Simulation summary

Within r2SCAN+rVV10, ZrZnCu (space group P6̄m2) is found to have a density of states within about 0.2 eV of the Fermi level of 0.579 states/eV per atom, a mean Fermi velocity of 4.617 10⁵ m/s, a Drude plasma energy (mean over directions) of 4.879 eV, a Drude plasma energy (along c) of 7.081 eV, a resistivity times mean free path, ρλ (mean over directions) of 10.81 10⁻¹⁶ Ω m² and a resistivity times mean free path, ρλ (in the basal plane) of 21.27 10⁻¹⁶ Ω m². Within optB86b-vdW, Ga3AlNAs3 (space group Pm) is found to have a volume of 19.5 Å³/atom. Within DFT (PBEsol), HfZr₅C₃N₃ (space group P3m1) is found to have a resistivity at 300 K of 37.4 μΩ cm. Within r2SCAN+rVV10, LiO₂Cl (space group Cmcm) is found to have a volume of 13.3 Å³/atom. When LiO2Cl (P42/ncm) is measured, the volume is 14.35 Å³/atom (293 K, diffraction). Sb2Te3 (space group I41md) was studied in DFT (PBEsol), where its lowest optical phonon at the zone centre (negative if imaginary) equals -47.66 cm⁻¹. MoSi2-type Ti2Pd (space group I4/mmm) (-0.75% uniaxial strain along [100]) was studied in HSE06 hybrid DFT, where its density of states within about 0.2 eV of the Fermi level equals 0.472 states/eV per atom, its mean Fermi velocity equals 5.656 10⁵ m/s, its energy relative to the unstrained cell equals 0.530 meV/atom and its uniaxial stress, positive in tension equals -1.416 GPa. Within r2SCAN meta-GGA, Ti₂NbB₂ (space group P4/mbm) (using the Ti₂VB₂ cell parameters) is found to have a resistivity from phonons at 300 K (in the basal plane) of 39.06 μΩ cm, a resistivity from phonons at 300 K (along c) of 17.58 μΩ cm, an electron-phonon coupling constant λ of 0.659 and an electrons' mean free path at 300 K of 3.472 nm. RuS2 (space group Pnnm) was studied in r2SCAN meta-GGA, where its calculated band gap equals 0.98 eV. Experiment gives RuS2 (Pa-3) a band gap of 1.3 eV (indirect).